Simulation summary

SnHfO4(010) slab [Cmmm], film 3.4 angstroms in thickness / DFT (PBEsol) / surface energy per unit area: 2.09 J m⁻²
B1 caesium bromide(001) slab, film 3.6 angstroms in thickness / revPBE+D3(BJ) (remark: doubtful: it includes the strain energy of another functional's geometry) / surface energy per unit area: 0.15 J m⁻²
ScSbSeTe2 [R3m], sheet, 2 layers / PET-MAD-S 1.6+D3(BJ) (machine-learned potential) / energy of cleavage: 0.47 J m⁻²
TiGe3O8 [C2/m], N substituting for O (site 2 of 3), 4.17% N / DFT (PBEsol) / net magnetic moment of the simulation cell (spin only): 1 μB
ordered ZnS0.5Se0.5 [P-4m2], Sb substitutional on S, 1 in every 8 substituted / DFT (PBE) (remark: doubtful: the moment doesn't fit the electron count, so bands are partly filled on this k-mesh) / net magnetic moment of the simulation cell (spin only): 0.855 μB / largest on-site spin moment: 0.151 μB
K6Cl5Br [P2/m], (110) surface, 7.9 Å film / PBE+D3 / electron affinity χ: 1.94 eV
CuO [P42/mmc] / vdW-DF2 (remark: doubtful: it includes the strain energy of another functional's geometry) / E_form: -0.74 eV per atom [lab value: CuO (monoclinic, C2/c): formation enthalpy -157.3 kJ/mol, or -0.8152 eV/atom]
2H-gallium monosulfide, isolated sheet, 3-layer-thick film / DFT-LDA / calculated VBM–CBM gap: 1.74 eV [lab value: GaS (hexagonal layered, P63/mmc): optical gap 3.02 eV (few layers, film, 2 layers, UV-visible absorption spectroscopy)]
Co2TaTiSi2(100) slab [Pmn21], film 7.3 angstroms in thickness / DFT (PBEsol) / mean NN distance: 2.328 Å / z_max − z_min of the slab's atomic positions: 5.862 Å / shortest nearest-neighbor distance: 2.234 Å
Tl3AsSe2S [Cm] / DFT (r2SCAN) / a-axis lattice constant: 7.545 Å / b-axis length: 9.898 Å / lattice constant c: 6.250 Å
Ga2SeS [P-3m1], sheet, 4 layers / PBE+D3(BJ) / electron affinity χ: 3.87 eV
Hf4Ni7Ge6 [Im-3m] / DFT (PBE) / V/N: 14.6 Å³ per atom
WMoSi4 [Cmmm] / DFT (r2SCAN) / electronic DOS in a window of about ±0.4 eV centered on the Fermi energy: 0.094 states/eV per atom
lithium niobite (LiNbO2), neutral Nb-site vacancy, 32-atom simulation cell / DFT (PBE) (remark: doubtful: the moment doesn't fit the electron count, so bands are partly filled on this k-mesh) / calculated energy gap between occupied and unoccupied states: 0.000 eV
HfIn4GeSi2O14 [Cm] / DFT (PBEsol) / V/N: 13.0 Å³ per atom
LaKO2 [R-3m], Zr substitutional on La, dopant: Zr, 25% / DFT (PBEsol) / a-axis lattice constant: 3.560 Å / lattice constant c: 18.59 Å / average nearest-neighbor distance at the 6-coordinate dopant site: 2.160 Å / relative change in mean atomic volume: -6.479 %